compound & space group & case & lab value & method & remark & result \\
\hline
3R-AlCuO$_{2}$ & - & [0001] axis strained uniaxially by +1% & unstrained AlCuO2 (R-3m): volume = 10.04 Å³/atom (diffraction) & LAK & - & cell volume per atom 10.2 A^3/atom \\
Pd$_{5}$Si & Cmmm & - & - & DFT (PBEsol) & - & formation enthalpy -0.31 eV atom⁻¹ \\
Sc$_{2}$GeO$_{5}$ & C2/c & [010] axis strained uniaxially by -1% & unstrained Sc2GeO5 (C2/c): volume = 12.69 Å³/atom (diffraction) & rigid-ion Morse (force field) & - & cell volume per atom 12.6 A^3/atom \\
C$_{4}$H$_{7}$I$_{2}$NS$_{2}$ & Cc & external pressure of 2.5 GPa & - & HISS & doubtful & hole conductivity effective mass (directional harmonic mean) 2.421 m_e \\
Y$_{4}$STe$_{5}$ & C2/m & with the lattice vectors of Sc$_{4}$STe$_{5}$ & - & DFT (r2SCAN) & - & DOS within ~0.2 eV of E$_{F}$ 0.190 states/eV per atom \\
calcium fluorosilicate & R-3, no. 148 & - & - & mTASK & - & median of the optical transition energies 23.68 eV \\
Co$_{2}$Cr & Cm & external pressure of 4 GPa & - & DFT (r2SCAN) & doubtful & net magnetic moment μ 0.55 μB/atom \\
Cu$_{8}$Ag & P$\bar{3}$1m & - & - & OFR2 & doubtful & DOS within ~0.2 eV of E$_{F}$ 0.268 states/eV per atom \\
Ga$_{2}$S$_{2}$ClI & Pmm2 & - & - & rev-vdW-DF2 & - & cell volume per atom 23.8 A^3/atom \\
SnTa$_{4}$C$_{2}$Se & P$\bar{6}$m2 & uniaxial [1$\bar{1}$00] strain of +3%, laterally clamped & - & DFT (r2SCAN) & - & DOS within ~0.2 eV of E$_{F}$ 0.339 states/eV per atom; applied uniaxial stress (σ > 0 for tension) 6.643 GPa \\
WCo$_{2}$Si$_{3}$ & P$\bar{4}$m2 & (001) plane strained biaxially by +1.6% & - & DFT (PBEsol) & doubtful: the gap is so narrow that the bands may be inverted & average electron effective mass 0.76 m_e \\
Al$_{4}$Cu$_{3}$Rh & P4/mmm & - & - & DFT-LDA & - & DOS within ~0.2 eV of E$_{F}$ 0.348 states/eV per atom \\
Ga$_{3}$Ir$_{5}$ & Cmmm & - & - & DFT (r2SCAN) & - & density 17.15 g/cm3; avg. NN distance r$_{NN}$ 2.605 Å; a-axis lattice constant 6.962 Å; b lattice parameter 8.173 Å; unit-cell parameter c 3.982 Å; average distance from the Ir site to its first coordination shell 2.792 Å \\
Pb2CaB6O12 & R-3 & -1.5% biaxial strain in the (0001) plane & - & hybrid DFT (HSE06) & - & computed E$_{gap}$ 5.54 eV \\
PbH4 & C2/c & at 2 GPa & - & GW (G0W0 from r2SCAN) & - & computed smallest valence-to-conduction band gap at the same k-point 6.120 eV \\
Ga$_{4}$CdP$_{4}$Se & R3m & - & - & PET-MAD-S 1.6 (machine-learned potential) & without LO-TO splitting & ω$_{max}$(Γ) 372 cm-1 \\
GaRuMn$_{2}$ & P4/mmm & - & GaRuMn2 (C1b, F-43m): saturation moment per atom = 0.1 μB (cubic film) & r2SCAN+SOC & not the ground state & net magnetic moment μ 1.75 μB/atom \\
Ni$_{4}$Nb$_{3}$ & I4/mmm & - & - & DFT (r2SCAN) & - & computed E$_{gap}$ 0.00 eV \\
IrF$_{4}$ & Fdd2 & external pressure of 7.5 GPa & - & DFT-LDA & doubtful: the smearing may have much effect on the result & largest on-site spin moment 0.678 μB \\
Sn$_{3}$AlAg$_{2}$Ca$_{2}$ & Cm & external pressure of 0.5 GPa & - & r2SCAN+SOC & - & cell volume per atom 23.6 A^3/atom \\
BaSrZr2O6 & Pmma & Pmma order with 33% unlike pairs & - & HSE06@PBE & - & computed E$_{gap}$ 5.29 eV \\
In$_{4}$AgLiSr$_{2}$Si$_{2}$ & Amm2 & - & - & PET-OMat-S (machine-learned potential) & - & lowest zone-center optical phonon frequency (negative if imaginary) 54.44 cm-1 \\
Rb2VBr5 & I4mm & -0.8% uniaxial strain along [001] & - & DFT (r2SCAN) & - & spin polarization near E$_{F}$ 100 %; largest on-site spin moment 1.968 μB; energy relative to the unstrained structure 0.079 meV/atom; applied uniaxial stress (σ > 0 for tension) -0.072 GPa \\
HgTe & P42/mnm & - & HgTe (F-43m): volume = 33.50 Å³/atom (diffraction) & DFT-LDA & - & cell volume per atom 35.1 A^3/atom \\